Simulation summary

Calculations on KAlO2 (P63/mmc, No. 194) with r²SCAN+D3(BJ)-ATM yield an atomic volume of 11 Å³ per atom. In the lab, KAlO2 (Pbca) shows a volume of 14.35 Å³/atom (300 K, diffraction).

With PBEsol+SOC, we obtain for PdFeOTe (P4/nmm, No. 129) (pressurized to 3 GPa) a N(E) within ~0.2 eV of EF of 0.792 states/eV per atom, a maximum atom-resolved spin moment of 2.752 μ_B and a maximum on-site orbital magnetic moment (absolute value) of 0.032 μ_B.

Calculations on MgHg2ZnTe4 (R3m) with HISS yield a θD from elastic constants of 174.0 K.

Calculations on KAgO2 (C2/c, No. 15) ((001) plane strained biaxially by +1.5%, remaining dimensions unchanged) with r2SCAN meta-GGA yield a lowest zone-centre optic mode frequency (negative when imaginary) of 94.70 cm⁻¹, a one-third of the trace of the high-frequency dielectric tensor of 3.703 and a long-wavelength refractive index n∞ averaged over polarisation directions of 1.924.

With r2SCAN meta-GGA, we obtain for NiS2 (Pnnm) (on the lattice of NiSe2) a computed band-gap energy of 0.0 eV. Measurements on unstrained NiS2 (pyrite, Pa-3) find a band gap of 0.3 eV.

Calculations on MgTiN2 (R-3m, No. 166) (pressurized to 1.5 GPa) with HSE06 hybrid DFT yield a change in cell volume of -0.658 %.

Calculations on KHBr2 (C2/c, No. 15) (at the lattice parameters of KHI2) with r2SCAN meta-GGA (remark: without LO-TO splitting) yield a highest phonon wavenumber at q = 0 (without LO–TO splitting) of 981 cm⁻¹.

With r2SCAN meta-GGA, we obtain for zinc-blende MgTe a calculated density of 3.733 g/cc, an average nearest-neighbour interatomic distance of 2.800 Å, a unit cell dimension a of 6.466 Å and an average distance from Mg to its 4 nearest neighbors of 2.800 Å. Measurements on MgTe (F-43m) find a = 6.42 Å (zincblende). Measurements on MgTe (hexagonal, P63mc) find a density of 3.86 g/cm³.

Calculations on ordered Cd0.2Hg0.8S0.2Se0.8 (Imm2, No. 44) with r2SCAN meta-GGA yield a lowest zone-centre optic mode frequency (negative when imaginary) of 14.00 cm⁻¹.

Calculations on Pt3Sn2S2 (R-3m, No. 166) with SG4 yield an E_form of -0.4 eV per atom.

Calculations on β-BeO with MN15 yield a computed band-gap energy of 10.7 eV. In the lab, BeO (wurtzite, P63mc) shows a band gap of 10.6 eV.

With r2SCAN meta-GGA, we obtain for ordered HfTa0.5Nb0.5Ge (Immm, No. 71) a unit cell dimension a of 3.818 Å, a b-axis lattice constant of 3.882 Å, a c lattice constant of 14.77 Å, a calculated density of 11.78 g/cc, an average nearest-neighbour interatomic distance of 2.752 Å and an average distance from Hf to its 5 nearest neighbors of 2.785 Å.